r2SCAN predicts that Pb2ZnO3 [C2/m] has a density of 7.460 g/cm³, a mean distance to the nearest neighbour of 2.103 Å, a lattice constant a of 10.73 Å, a lattice constant b of 5.662 Å, a lattice constant c of 8.157 Å and a β of the conventional cell of 108.5 °.

PBE gives a 2D sheet of ordered TiSe1.5S0.5 an ionization energy of 6.15 eV.

r2SCAN predicts that ordered Sn0.5Si0.5C [P63mc, hexagonal] has a calculated smallest direct gap of 2.626 eV.

PBE gives molybdenum [Im-3m, cubic] an elastic constant C44 of 101.1 GPa, a Poisson's ratio (Hill average) of 0.302, a longitudinal speed of sound in a polycrystal of 6.453 km/s, a transverse speed of sound in a polycrystal of 3.435 km/s and an elastic Debye temperature of 455.4 K. Experiment gives it a C44 of 110 GPa (single crystal, 293 K, ultrasonic), a Poisson's ratio of 0.307, a longitudinal speed of sound of 6.25 km/s (polycrystal, 295 K), a transverse speed of sound of 3.35 km/s (polycrystal, 295 K) and a Debye temperature of 460 K (bcc).

PBE predicts that Li6NiCl8 [Fm-3m, cubic] has a largest spin moment on one atom of 1.473 μB.

WC predicts that SiGe [P3m1] has a volume of 21.3 Å³ per atom.

PBEsol gives ordered Ta0.25Nb0.75N [Imm2, orthorhombic] a density of states within about 0.2 eV of the Fermi level of 0.197 states/eV per atom.

Stillinger-Weber (force field) gives ordered ZnSe0.5Te0.5 [P3m1, trigonal] (under biaxial strain of +1.5% in the (11-20) plane, other dimensions fixed) (remark: without LO-TO splitting) a highest zone-center phonon of 306 cm⁻¹.